Calculated properties

compound & symmetry & system & method & remark & calculated bandgap [eV] & observed \\
\hline
MgGeN2 & R3m, #160 & +1% uniaxial strain along [0001], other dimensions held & rev-vdW-DF2 & doubtful: the gap is so narrow that the bands may be crossed or inverted & 0.10 & MgGeN2 (Pna21): band gap = 4.28 eV (film, optical transmittance) \\
NbP & Pnma, #62 & - & PBEsol+DMFT & - & 0.00 & NbP (I41md): band gap = 0 eV (a metal, no gap) \\